Computed values

| formula | symmetry | experiment | theory | result |
|---|---|---|---|---|
| NiUO4 | Imma | - | r2SCAN+U | volume 12.1 Å³ per atom |
| Na<sub>2</sub>TiS<sub>3</sub> | C2/m | - | DFT-PBE | formation energy -1.28 eV per atom |
| LiPbBO3 | P3 | - | DFT-r2SCAN | volume 14.8 Å³ per atom |
| Ga<sub>3</sub>AsSe<sub>3</sub> | Cm | - | r2SCAN+rVV10 | formation energy -0.61 eV per atom |
| H<sub>2</sub>S<sub>3</sub>Cl<sub>3</sub>F<sub>3</sub> | P1 | - | r2SCAN+D4 | density 2.08 g/cm³ |
| Sc2Te | P-3m1 | - | DFT-PBE | formation energy -0.60 eV per atom |
| Ti<sub>6</sub>InPb | R-3m | - | DFT-r2SCAN | volume 18.4 Å³ per atom |
| B<sub>2</sub>O<sub>3</sub> | C2 | B2O3 (P3121): volume = 9.05 Å³/atom (diffraction) | DFT-r2SCAN | volume 20.8 Å³ per atom |